AgCu₂Sn in Amm2, #38, -1.5% biaxial strain in the (100) plane / DFT (PBEsol) / lattice constant a 4.442 Å / lattice constant b 5.575 Å / lattice constant c 9.801 Å / density 9.678 g/cm³ / mean distance to the nearest neighbour 2.686 Å / shortest distance from Cu to its first shell of neighbours 2.610 Å
MgCd₃S₂Se₂ in P3m1, #156 / DFT (PBEsol) / lattice constant a 4.196 Å / lattice constant c 13.61 Å / density 4.670 g/cm³ / mean distance to the nearest neighbour 2.535 Å
Li₃Co₃VO₈ in C2/m, #12 / PBE+U / lattice constant a 9.892 Å / lattice constant b 5.641 Å / lattice constant c 5.856 Å / β of the conventional cell 123.9 °
L11 PdPt / DFT (LDA) / lattice constant a 2.734 Å / lattice constant c 13.43 Å / density 17.28 g/cm³ / mean distance to the nearest neighbour 2.734 Å
CrFe₄ in C2/m, #12, +1.2% uniaxial strain along [001] / DFT (PBEsol) (remark: doubtful) / lattice constant a 11.53 Å / lattice constant b 3.946 Å / lattice constant c 2.448 Å / density 8.299 g/cm³ / mean distance to the nearest neighbour 2.418 Å / shortest distance from Cr to its first shell of neighbours 2.420 Å
Cd2TeS in Cm / DFT (r2SCAN) / lattice constant a 7.624 Å / lattice constant b 13.14 Å / lattice constant c 7.180 Å / density 5.323 g/cm³ / mean distance to the nearest neighbour 2.622 Å / β of the conventional cell 90.02 °
Au₂P₃ in C2/m, #12, +0.8% uniaxial strain along [010] / DFT (PBEsol) / lattice constant a 5.849 Å / lattice constant b 14.65 Å / lattice constant c 4.655 Å / density 8.610 g/cm³ / mean distance to the nearest neighbour 2.264 Å / shortest distance from Au to its first shell of neighbours 2.347 Å; vs measured: Au2P3 (C2/m): a = 5.863, b = 14.439, c = 4.674 Å (X-ray diffraction, on the paper's own axes)
Ge₇Si in R3, #146 / DFT (LDA) / lattice constant a 9.665 Å / lattice constant c 5.936 Å / density 5.565 g/cm³ / mean distance to the nearest neighbour 2.416 Å / shortest distance from Ge to its first shell of neighbours 2.375 Å / longest distance from Ge to its first shell of neighbours 2.482 Å
Sc₃CoC₄ in Immm, #71 / DFT (PBEsol) / lattice constant a 3.399 Å / lattice constant b 4.288 Å / lattice constant c 11.82 Å / density 4.663 g/cm³ / mean distance to the nearest neighbour 1.860 Å; vs measured: a = 3.395, b = 4.373, c = 11.993 Å (orthorhombic high-temperature phase, powder X-ray diffraction, on the paper's own axes)
NdMn2Si2 in I4/mmm, -2% uniaxial strain along [001] / DFT (PBEsol) / lattice constant a 3.899 Å / lattice constant c 10.24 Å / density 6.617 g/cm³ / mean distance to the nearest neighbour 2.478 Å / shortest distance from Mn to its first shell of neighbours 2.339 Å / longest distance from Mn to its first shell of neighbours 2.339 Å; vs measured: unstrained NdMn2Si2 (ThCr2Si2 type, I4/mmm): a = 4.015, c = 10.542 Å (powder, X-ray diffraction)
RbHgF₃ in Pm3̄m, #221 / DFT (PBE) / lattice constant a 4.626 Å / density 5.755 g/cm³ / mean distance to the nearest neighbour 2.504 Å / shortest distance from F to its first shell of neighbours 2.313 Å / longest distance from F to its first shell of neighbours 2.313 Å; vs measured: a = 4.47 Å (diffraction)
Mn₆SnGe in P4/mmm, #123 / DFT (PBE) (remark: not the ground state) / lattice constant a 5.440 Å / lattice constant c 3.582 Å / density 8.160 g/cm³ / mean distance to the nearest neighbour 2.597 Å / shortest distance from Sn to its first shell of neighbours 2.693 Å / longest distance from Sn to its first shell of neighbours 2.720 Å